{"compound": "tetragonal YNbO4", "method": "r2SCAN+rVV10", "V/N [A^3/atom]": 12, "observed": "YNbO4 (C2/c): volume = 12.22 Å³/atom (diffraction)"}